First-principles data

Cs₂NiRhS₄ in P2/m (1/1 superlattice) was studied in PET-OMat-S (machine-learned potential), where its formation energy from the elements equals -0.6 eV atom⁻¹.
Within DFT-PBEsol, Al₄GdIn₂Y in P4/mmm (2/2 superlattice) is found to have a formation energy from the elements of -0.4 eV atom⁻¹.
Measurements on NTa (hexagonal) find a formation enthalpy of -251 kJ/mol (298 K). θ-NTa in P6̄m2 was studied in DFT-PBEsol, where its formation energy from the elements equals -1.3 eV atom⁻¹.
GePtSiY in Amm2 (1/1 superlattice) was studied in r2SCAN+rVV10 (remark: doubtful: it includes the strain energy of another functional's geometry), where its formation energy from the elements equals -1.0 eV atom⁻¹.
In experiments on ZrMn2 (P63/mmc), the formation enthalpy is -66.6 kJ/mol (high-temperature drop calorimetry). Within DFT-PBEsol, C15 ZrMn2 in Fd-3m is found to have a formation energy from the elements of -0.2 eV atom⁻¹.
Measurements on RuSi2 (phase not stated) find a formation enthalpy of -0.231 eV/atom (298 K). Within SCAN, RuSi₂ in P4/mmm is found to have a formation energy from the elements of -0.5 eV atom⁻¹.
AuSn₂Sr in Cmcm was studied in PET-OMAD-S (machine-learned potential), where its formation energy from the elements equals -0.6 eV atom⁻¹.
Within SevenNet-0 (machine-learned potential), AlGaHgNi₃ in Pmmm (2/2 superlattice) is found to have a formation energy from the elements of -0.3 eV atom⁻¹.